First-principles data

When Al6N5Sb in P3m1, trigonal is calculated with SevenNet-0 (machine-learned potential), the ΔHf is -1.1 eV atom⁻¹. When Dy2Ni6Tl3 in R-3c is calculated with DFT (PBE), the ΔHf is -0.1 eV atom⁻¹. We ran PW91 on NbHfN2 in P4/mmm, tetragonal (remark: doubtful: it includes the strain energy of another functional's geometry) and found that its ΔHf is -1.6 eV atom⁻¹. When PtTiS4 in P3m1, trigonal is calculated with DFT (PBE) (remark: doubtful: it includes the strain energy of another functional's geometry), the ΔHf is -0.8 eV atom⁻¹. We ran DFT (PBE) on NbHfO4 in P-4m2, tetragonal and found that its ΔHf is -2.9 eV atom⁻¹. When Cu2TaZr in P4mm, tetragonal is calculated with DFT (PBEsol), the ΔHf is 0.0 eV atom⁻¹. We ran RPBE on BiSc6Sb in P-6m2, hexagonal and found that its ΔHf is -0.4 eV atom⁻¹. Experimentally, InSe (phase not stated) has a formation enthalpy of -118 kJ/mol (powder, 298.15 K, uncertainty 13 kJ/mol, auxiliary data not documented, oxygen combustion calorimetry). We ran PBE+D3 on epsilon-InSe in P-6m2 (remark: doubtful: it includes the strain energy of another functional's geometry) and found that its ΔHf is -0.5 eV atom⁻¹. When hP12-WB2 is calculated with DFT (PBE), the ΔHf is -0.3 eV atom⁻¹. When Mo2W2S7Te in P3m1, trigonal is calculated with PBE+D3(BJ), the ΔHf is -0.9 eV atom⁻¹. We ran DFT (LDA) on GeSb2SeTe3 in R3m, rhombohedral (remark: doubtful: it includes the strain energy of another functional's geometry) and found that its ΔHf is -0.1 eV atom⁻¹. Experiment gives Si3N4 (β, P63) a formation enthalpy of -852 kJ/mol, or -1.261 eV/atom. When willemite-II Si3N4 in I-43d, cubic is calculated with DFT (r2SCAN) (remark: doubtful: it includes the strain energy of another functional's geometry), the ΔHf is -1.1 eV atom⁻¹. Experimentally, ZrSrO3 (Pnma) has a formation enthalpy of -1767.3 kJ/mol (298 K). When ZrSrO3 in P4mm, tetragonal is calculated with PW91 (remark: doubtful: it includes the strain energy of another functional's geometry), the ΔHf is -3.3 eV atom⁻¹. We ran DFT (PBEsol) on NbMoSSe3 in P3m1 (remark: doubtful: it includes the strain energy of another functional's geometry) and found that its ΔHf is -0.8 eV atom⁻¹. We ran DFT (PBE) on CoZrSi2 in Pmn21, orthorhombic (remark: doubtful: it includes the strain energy of another functional's geometry) and found that its ΔHf is -0.6 eV atom⁻¹. We ran DFT (PBE) on TlNbO4 in Cmmm and found that its ΔHf is -1.8 eV atom⁻¹. In experiments on HfO2 (monoclinic, P21/c), the formation enthalpy is -1144.7 kJ/mol (298 K). When t-HfO2 is calculated with PBE+D3(BJ), the ΔHf is -3.5 eV atom⁻¹. Experimentally, PtSi (Pnma) has a formation enthalpy of -120 kJ/mol (298.15 K). When orthorhombic PtSi in Pnma, orthorhombic is calculated with SevenNet-0 (machine-learned potential), the ΔHf is -0.7 eV atom⁻¹. We ran PBE+U on Co2OF2 in I4/mmm, tetragonal and found that its ΔHf is -1.8 eV atom⁻¹. We ran DFT (PBE) on CoPtNi in P3m1, trigonal (remark: not the ground state; doubtful: it includes the strain energy of another functional's geometry) and found that its ΔHf is 0.0 eV atom⁻¹. We ran DFT (LDA) on NbTaNa2O6 in Fm-3m, cubic (remark: doubtful: it includes the strain energy of another functional's geometry) and found that its ΔHf is -2.9 eV atom⁻¹. We ran DFT (PBEsol) on NiCoFeMn in Pmm2, orthorhombic (remark: not the ground state) and found that its ΔHf is 0.0 eV atom⁻¹. We ran DFT (PBEsol) on Sr2Cs5As3 in I4/mmm, tetragonal (remark: doubtful: it includes the strain energy of another functional's geometry) and found that its ΔHf is -0.7 eV atom⁻¹. We ran PBEsol+D3(BJ) on Ca2SSe in P-6m2 and found that its ΔHf is -2.0 eV atom⁻¹.